Calculated properties

crystal	symmetry	system	theory	calculated bandgap energy [eV]	measured
C$_{5}$H$_{10}$N$_{2}$NiO$_{8}$	P-1	under 2 GPa	DD-RSH-CAM	6.3	-
AlCuIrNb	P4/nmm	-	DFT (r2SCAN)	0.0	-
MnNaPO$_{5}$	P-1	-	GW (G₀W₀@HSE06)	3.1	-
NiW$_{3}$	Pm-3n	-	DFT (r2SCAN)	0.0	-
MnGe	P213	+2% biaxial strain in the (111) plane	PBEsol+DMFT	0.0	unstrained MnGe (P213): band gap 0 eV (a metal, no gap)
Ag2CdGeS3Te	Cm	-	hybrid DFT (HSE06)	1.2	-
Al$_{5}$Sc$_{4}$Mg	P4/mmm	-	DFT (r2SCAN)	0.0	-
BaSeF$_{6}$	C2	-	HSE12s	5.9	-
Cu$_{2}$SiSe$_{4}$	I-42m	+2.4% biaxial (110) strain at constant perpendicular cell length	hybrid DFT (HSE06)	0.0	-
MgCd$_{3}$S$_{2}$Te$_{2}$	Pmm2	-	DFT (r2SCAN)	1.3	-
ScInPbCl6	P312	+1.5% uniaxial strain along [0001], other dimensions held	DFT (PBEsol)	2.9	-
GaNi$_{3}$	I4/mmm	+1.5% strain applied along the [110] axis	DFT (r2SCAN)	0.0	unstrained GaNi3 (Cu3Au type, Pm-3m): band gap 0 eV (a metal, no gap)